IrCoCu2Al4 (Cmm2, #35) | MACE-MPA-0 (machine-learned potential) (remark: without LO-TO splitting) | highest zone-center phonon frequency 471 cm-1
Ca2ScTaO6 (P4/mmm, #123) | MACE-MPA-0 (machine-learned potential) (remark: without LO-TO splitting) | highest zone-center phonon frequency 821 cm-1
HfSi (Cmmm) | PBEsol (remark: without LO-TO splitting) | highest zone-center phonon frequency 319 cm-1
GeSiS4 (I-4, #82) | PET-OMat-S (machine-learned potential) (remark: without LO-TO splitting) | highest zone-center phonon frequency 508 cm-1
La2CoP2Se (P-6m2, #187) | MACE-MPA-0 (machine-learned potential) (remark: without LO-TO splitting) | highest zone-center phonon frequency 455 cm-1
LiCaAlAs2 (Pmmm, #47) | PET-OMat-S (machine-learned potential) (remark: without LO-TO splitting) | highest zone-center phonon frequency 377 cm-1
La2ScAlO6 (R-3, #148), -0.8% biaxial strain in the (0001) plane | PBEsol (remark: without LO-TO splitting) | highest zone-center phonon frequency 734 cm-1
NaYZn6P5 (I4mm) | SevenNet-0 (machine-learned potential) (remark: without LO-TO splitting) | highest zone-center phonon frequency 315 cm-1
NbMoWTiO8 (Pm, #6) | PET-OMat-S (machine-learned potential) (remark: doubtful: it relaxed to a cell whose proportions differ from the given one's by over 8%; without LO-TO splitting) | highest zone-center phonon frequency 746 cm-1
YHg (Pm-3m, #221), -2% biaxial strain in the (001) plane | PBEsol (remark: doubtful: differences from other cells or methods may come from unequal k-meshes, smearings or other settings; without LO-TO splitting) | highest zone-center phonon frequency 106 cm-1
VMoN2 (P-6m2, #187) | PBEsol (remark: without LO-TO splitting) | highest zone-center phonon frequency 647 cm-1
galena (PbS) (Fm-3m), +0.5% biaxial strain in the (001) plane | PET-OMat-S (machine-learned potential) (remark: without LO-TO splitting) | highest zone-center phonon frequency 44 cm-1; vs measured: unstrained PbS (Fm-3m): highest zone-centre phonon 65.04 cm⁻¹ (300 K, zone-centre TO phonon)
LiBeP (P4/nmm, #129), +1.5% biaxial strain in the (001) plane, other dimensions held | PBE (remark: without LO-TO splitting) | highest zone-center phonon frequency 604 cm-1
Mg2SnSiO6 (R3, #146) | rigid-ion Morse (force field) (remark: without LO-TO splitting) | highest zone-center phonon frequency 830 cm-1
BiVO4 (Cmmm), on the lattice of BiNbO4 | vdW-DF-cx (remark: without LO-TO splitting) | highest zone-center phonon frequency 630 cm-1; vs measured: unstrained BiVO4 (monoclinic scheelite (clinobisvanite), C2/c): highest zone-centre phonon 826 cm⁻¹ (powder, Raman spectroscopy)
HfVSi (F-43m, #216) | PBE (remark: without LO-TO splitting) | highest zone-center phonon frequency 235 cm-1
Ba2GeTe3 (P-3m1) | SevenNet-0 (machine-learned potential) (remark: without LO-TO splitting) | highest zone-center phonon frequency 143 cm-1
Ti6NbN7 (R-3m, #166) | PET-MAD-S 1.6 (machine-learned potential) (remark: without LO-TO splitting) | highest zone-center phonon frequency 565 cm-1
tetragonal PbTiO3 (P4mm, #99), +1% biaxial strain in the (001) plane | r2SCAN (remark: without LO-TO splitting) | highest zone-center phonon frequency 720 cm-1; vs measured: unstrained PbTiO3 (tetragonal perovskite, P4mm): highest zone-centre phonon 626.8 cm⁻¹ (ceramic, 300 K, unpolarised Raman)
MgZnO2 (P-4m2), +1% biaxial strain in the (001) plane | PET-MAD-S 1.6 (machine-learned potential) (remark: without LO-TO splitting) | highest zone-center phonon frequency 544 cm-1
Ir2Cu3Al3 (P-6m2, #187) | MACE-MPA-0 (machine-learned potential) (remark: without LO-TO splitting) | highest zone-center phonon frequency 380 cm-1
SiGe (Pmna, #53), +4.5% shear strain between [100] and [010] | Tersoff (force field) (remark: without LO-TO splitting) | highest zone-center phonon frequency 518 cm-1; vs measured: Si0.5Ge0.5 (diamond-type random alloy, Fd-3m): highest zone-centre phonon 490 cm⁻¹ (film, 300 K, Raman scattering)
Ba2OTe (P3m1, #156) | PBE (remark: without LO-TO splitting) | highest zone-center phonon frequency 313 cm-1
LaNbO4 (P-4m2) | r2SCAN (remark: without LO-TO splitting) | highest zone-center phonon frequency 642 cm-1; vs measured: LaNbO4 (monoclinic fergusonite, C2/c): highest zone-centre phonon 803.4 cm⁻¹ (powder, 300 K, Raman spectroscopy)